Compound, Symmetry, Case, Theory, Remark, Result, expt.
SrPbCl4, R-3m, -, DFT-LDA, -, Debye temperature ΘD from the average sound velocity 200.4 K, -
ordered Sn0.75Si0.25O2, R-3, -, optB88-vdW, -, E_f -1.95 eV per atom, -
GeHf2N4, I-42d, -, r2SCAN+rVV10, -, calculated direct band gap 2.124 eV, -
NaYBi6, P4/mmm, uniaxial strain ∥ [001]: +1.5%, DFT-LDA, -, cell volume per atom 28.6 Å³ per atom, -
Li4SbVO6, C2/c, -, PBE+U, -, a 5.276 Å; b lattice parameter 9.004 Å; c 9.936 Å; conventional unit cell angle β 99.50 °, -
ordered Hf0.5Zr0.5O2, I41/a, -, GGA-PBE, -, a 5.099 Å; c 10.51 Å; crystal density 8.111 g/cm³; ⟨dNN⟩ 2.065 Å, -
Zn5Se3Te2, Imm2, -1% uniaxial strain along [001], Stillinger-Weber (force field), -, E_strain 0.525 meV/atom; uniaxial stress (tension positive) -0.659 GPa, -
MgZnCu, Imma, uniaxial strain ∥ [100]: +1.2%, GGA-PBE, doubtful, E_strain 0.987 meV/atom, -
Pd4SiGe3, Pm, at 20 GPa, r²SCAN, -, density of states N(E) averaged over approximately EF ± 0.2 eV 0.225 states/eV per atom, -
K2TaSbO6, P4/mmm, -, MACE-MPA-0 (machine-learned potential), -, lowest optical-branch frequency at the BZ center (negative for an imaginary mode) 53.46 1/cm, -
Sn7ZnO8, Cm, uniaxial strain ∥ [100]: +2%, DFT-LDA, -, harmonic mean of the directional hole effective masses 2.256 mₑ, -
GeSi2O6, C2, lattice fixed to that of ZrSi2O6, GGA-PBEsol, -, ⟨dNN⟩ 1.657 Å; average nearest-neighbor distance at the 4-coordinate Ge site 1.775 Å, -
ordered Hg0.5Zn0.5S, P3m1, +0.8% (0001) biaxial strain, PET-OMAD-S+D3(BJ) (machine-learned potential), -, cell volume per atom 21.6 Å³ per atom, -
hexagonal close-packed lutetium, -, +2% (0001) biaxial strain, GGA-PBEsol, -, cell volume per atom 28.4 Å³ per atom, unstrained Lu (P63/mmc): volume = 29.69 Å³/atom (diffraction)
Al3PAsSb, P3m1, -, PET-MAD-S 1.6 (machine-learned potential), -, Voigt–Reuss–Hill shear modulus 35.86 GPa; VRH Young's modulus 90.70 GPa; c11 114.5 GPa; c12 39.72 GPa; c13 33.71 GPa; c33 135.1 GPa, -
TaV3O8, Amm2, -, GGA-PBEsol, -, distance from V to its farthest first-shell neighbor 2.026 Å, -